How well do first-principles methods describe (H3O)BF4 (P-1)?

Volume
- calculated, r2SCAN+D4: 8.848 Å³/atom
- calculated, PET-OMAD-S+D3(BJ) (machine-learned potential): 9.513 Å³/atom
- calculated, HSE06+D3(BJ): 9.711 Å³/atom
- calculated, r2SCAN+rVV10: 8.58 Å³/atom
- experiment: 9.84 Å³/atom (diffraction)